{"compound": "ordered CdSe0.5Te0.5 (11-20) surface", "space_group": "No. 156", "system": "4.4 Å thick film", "method": "HSE06@PBE", "calculated E_g [eV]": 2.9}
{"compound": "ferroelectric LiTaO3 (11-20) surface", "space_group": "No. 161", "system": "10.3 Å thick film", "experiment": "bulk LiTaO3 (R3c): band gap 4.71 eV (UV absorption edge)", "method": "DFT-LDA", "calculated E_g [eV]": 3.4}
{"compound": "Rb2NiF6", "space_group": "No. 225", "method": "GGA-PBEsol", "calculated E_g [eV]": 1.7}
{"compound": "rock-salt MgS", "space_group": "Fm-3m", "system": "(110) surface, 11.0 Å film", "method": "PW91", "calculated E_g [eV]": 1.8}
{"compound": "InSe (010) surface", "space_group": "No. 58", "system": "5.5 Å thick film", "experiment": "bulk InSe (phase not stated): band gap 1.23 eV (single crystal, 298 K, indirect)", "method": "r²SCAN", "calculated E_g [eV]": 0.0}
{"compound": "InScAl2O6 (001) surface", "space_group": "No. 14", "system": "5.1 Å thick film", "method": "PBEsol0", "calculated E_g [eV]": 4.4}
{"compound": "LaAsTe", "space_group": "No. 62", "method": "r²SCAN", "calculated E_g [eV]": 0.2}
{"compound": "ordered Ga0.8Al0.2As (11-20) surface", "space_group": "No. 160", "system": "4.1 Å thick film", "experiment": "Ga0.8Al0.2As (alloy, F-43m): band gap 1.76 eV (film, low temperature, -400 mV bias, photocurrent onset)", "method": "optB88-vdW", "calculated E_g [eV]": 1.6}
{"compound": "rock-salt LiI (110) surface", "system": "6.4 Å thick film", "experiment": "bulk LiI (Fm-3m): band gap 5.9 eV", "method": "HSE06@PBE", "calculated E_g [eV]": 4.1}
{"compound": "Sn3SSe5", "space_group": "No. 146", "system": "two-dimensional crystal, 1 ML", "experiment": "bulk Sn3SSe5 (alloy, P-3m1): optical gap 1.41 eV (300 K, piezoreflectance)", "method": "DFT-LDA", "calculated E_g [eV]": 0.8}
{"compound": "HfSSe", "space_group": "No. 8", "system": "two-dimensional crystal, 2-layer", "method": "r²SCAN+D3(BJ)", "calculated E_g [eV]": 1.1}
{"compound": "ordered Ga0.5Al0.5P0.5Sb0.5 (11-20) surface", "space_group": "No. 156", "system": "8.2 Å thick film", "method": "HSE", "calculated E_g [eV]": 1.8}
{"compound": "MgIn5 (10-10) surface", "space_group": "No. 189", "system": "15.1 Å thick film", "method": "AM05", "calculated E_g [eV]": 0.0}
{"compound": "HfSn2S5Se", "space_group": "No. 8", "method": "HSE06@PBE", "calculated E_g [eV]": 1.3}
{"compound": "CsAuI2Cl", "space_group": "No. 139", "method": "AM05", "calculated E_g [eV]": 0.5}
{"compound": "ordered Zr0.5Ti0.5PtSe2Te2", "system": "two-dimensional crystal", "method": "HSE", "calculated E_g [eV]": 0.8}
{"compound": "Bi2Te2S", "system": "sheet", "method": "GGA-PBE", "calculated E_g [eV]": 0.9}
{"compound": "CsMgCl3", "system": "thin film exposing the (11-20) face, ~7 Å thick, indexed on the ordered crystal's axes, outermost Cl replaced by I", "method": "PBE0@PBE", "calculated E_g [eV]": 5.2}
{"compound": "NiPdCo4S8", "space_group": "No. 216", "method": "GGA-PBEsol", "calculated E_g [eV]": 0.0}
{"compound": "SnSi2Ge3 (010) surface", "space_group": "No. 44", "system": "H-passivated thin film, t = 18.4 Å", "method": "HSE06@PBE", "calculated E_g [eV]": 1.0}
{"compound": "PtIn2", "system": "thin film exposing the (111) face, thickness of about 15 Å, with substitution of the outermost In by Al", "method": "GGA-PBEsol", "calculated E_g [eV]": 0.0}
{"compound": "rock-salt KCl (001) surface", "system": "12.5 Å thick film", "experiment": "bulk KCl (Fm-3m): optical gap 7.8 eV (lowest absorption peak)", "method": "PBE0@PBE", "calculated E_g [eV]": 7.0}
{"compound": "CaCu5-type LaNi5", "space_group": "No. 191", "experiment": "band gap 0 eV (a metal, no gap)", "method": "GGA-PBEsol", "calculated E_g [eV]": 0.0}
{"compound": "BiCuSeO (100) surface", "space_group": "No. 129", "system": "7.9 Å thick film", "experiment": "bulk BiCuSeO (ZrCuSiAs type, P4/nmm): band gap 0.8 eV", "method": "GGA-PBEsol", "calculated E_g [eV]": 0.4}